formula & symmetry & system & theory & remark & result & experimental value \\
\hline
Y3WO7 & C2221 & (001) surface, ending in 2 O over YW and, on the other side, ending in Y2O3 over 2 O & r2SCAN+U & - & average surface energy of the two slab faces 1.32 J m-2; offset of occupied surface levels above the VB edge 0.35 eV; azimuthally averaged mean surface stress (tensile > 0) 0.3 N/m & - \\
orthorhombic ZnSiN$_{2}$ & - & Zn$_\text{Si}$ & HSE & - & 300 K emission peak width (FWHM) for capture of a CBM electron by the -1 charge state 0.51 eV & - \\
Ag$_{3}$FeV$_{2}$O$_{8}$ & C2/c, #15 & (1 0 0) surface, terminated by AgO (out of AgVO$_{2}$), with VO (out of AgVO$_{2}$) and O beneath & r2SCAN+U & - & μ$_{loc}$ (topmost Fe atoms) 3.86 μ_B & - \\
TcAl$_{6}$ & Cmcm, #63 & (1 1 1) surface, Al-terminated, with Al and 2 Al beneath & r²SCAN & - & mean in-plane tensile surface stress 1.1 N/m & - \\
Ti2OF5 & I4/mmm & (110) surface, ending in half a plane of F over Ti2OF3 & r²SCAN & - & μ$_{loc}$ (topmost Ti atoms) 0.33 μ_B & - \\
MgCdTe$_{2}$ & P3m1, #156 & Li$_\text{Cd}$ & r2SCAN+rVV10 with HSE06 band edges & further charges may be stable & no-phonon line energy for electron trapping by the defect in charge state 0 1.99 eV; reorganisation energy λ for electron capture by a centre of charge 0 0.37 eV; mean phonon energy E$_{ph}$ for capture of an electron by the 0 charge state 25 meV; lower-bound Huang-Rhys factor for capture of an electron by the defect with charge 0 14.7; classical barrier for nonradiative electron capture in the 0 charge state 1.76 eV; PL peak position for radiative electron capture by the 0 charge state 1.62 eV & - \\
HfZrO4 & Pc & Si on Hf's site next to W on Hf's site, an ordered alloy & r²SCAN & - & metastable (-/2-) charge transition level above the VBM 4.18 eV; metastable (4-/5-) charge transition level above the VBM 4.56 eV & - \\
wurtzite GaN & P6$_{3}$mc, #186 & B$_\text{Ga}$-H$_\text{i}$ complex & HSE & - & pairing energy (positive means attraction) for B$_\text{Ga}$ (q = 0) + H$_\text{i}$ (q = +1) → (B$_\text{Ga}$-H$_\text{i}$) (q = +1) 1.47 eV & - \\
TaPt$_{3}$ & Pmmn, #59 & (1 0 0) surface, TaPt$_{3}$-terminated, with TaPt$_{3}$ beneath & r²SCAN & - & mean in-plane tensile surface stress 3.7 N/m & - \\
cubic ErCu4Au (100) surface & No. 216 & outermost layer half a layer of Au, subsurface 2 Cu & r²SCAN & - & mean in-plane tensile surface stress 0.8 N/m & - \\
diamond (C) & - & As$_\text{C}$-O$_\text{C}$ complex & r²SCAN & As_C–O_C(0) has rearranged away from the named sites & pairing energy (positive means attraction) for As$_\text{C}$ (q = +1) + O$_\text{C}$ (q = -1) → (As$_\text{C}$-O$_\text{C}$) (q = 0) 3.67 eV & - \\
beta-SnSe & Cmcm, #63 & (1 1 1) surface, SnSe-terminated, with SnSe beneath, from the bulk band edges & HSE & - & E$_{vac}$ − E$_{VBM}$ 4.65 eV & SnSe (orthorhombic (GeS-type, Pnma)): ionisation energy 4.92 eV ((100) face, XPS secondary cut-off) \\
Mg$_{2}$Ga$_{2}$S$_{5}$ & P$\bar{3}$m1, #164 & (0001) surface, S-terminated, with Ga beneath & r2SCAN+rVV10 & - & outward relaxation of surface S atoms relative to the slab center 0.00 angstrom & - \\
Ca$_{2}$Zr$_{3}$O$_{8}$ & C2/m, #12 & V$_\text{Zr}$, site 2a at 0 0 0 & r2SCAN with HSE06 band edges & - & 300 K emission peak width (FWHM) for capture of a CBM electron by the -3 charge state 0.71 eV & - \\
CsLa(SO$_{4}$)$_{2}$ & P2$_{1}$/c, #14 & (1 0 0) surface, Cs-terminated, with 2 O beneath, from the bulk band edges & HSE & - & E$_{vac}$ − E$_{CBM}$ -0.83 eV & - \\
B$_{6}$P & R$\bar{3}$m, #166 & (0001) surface, terminated by 3 B, with P, 3 B and 3 B beneath, from the bulk band edges & r²SCAN & - & E$_{vac}$ − E$_{VBM}$ 6.61 eV & - \\
Li5La5Si4N12 & P-4b2 & Si on Li's site, site 2c at 0 0.5 0, in the growth that favours it most & r2SCAN with HSE06 band edges & further charges may be stable & formation energy with the Fermi level at midgap -0.25 eV & - \\
rhombohedral Bi & R$\bar{3}$m, #166 & Y as a dilute alloying solute & r2SCAN+rVV10 & it replaces Bi & dissolution energy from the elemental solute -0.83 eV; solution energy at the solubility limit 1.46 eV; solute relaxation volume -10.7 Å³ per solute atom & - \\
Ge$_{8}$Se$_{7}$S & P$\bar{1}$, #2 & (0 0 1) surface, terminated by 4 Ge, with 4 Se beneath & r2SCAN+rVV10 & - & surface energy γ 0.25 J m-2 & - \\
AgCuGa$_{2}$Se$_{4}$ & I$\bar{4}$, #82 & Sr$_\text{Ag}$ & r2SCAN with HSE06 band edges & - & (+/0) charge transition level above the VBM 1.30 eV; donor ionization energy (+/0) 0.01 eV & - \\
alpha-SnO & P4/nmm & K on Sn's site next to Y on Sn's site & HSE & - & M$_{tot}$ (q = 0) 0 μ_B & - \\
DyMn$_{2}$O$_{5}$ & Pbam, #55 & (1 0 0) surface, terminated by 2 O, with Dy beneath, from the bulk band edges & HSE & 4f levels left out & E$_{vac}$ − E$_{VBM}$ 6.42 eV & - \\
Mo$_{3}$SSe$_{3}$ & R$\bar{3}$, #148 & random-alloy phase & r²SCAN & - & E$_{f}$ -0.65 eV atom⁻¹ & - \\
Lu0.875Gd0.125TaO4 & P2/c & random alloy & r²SCAN & - & E$_{f}$ -3.52 eV atom⁻¹ & - \\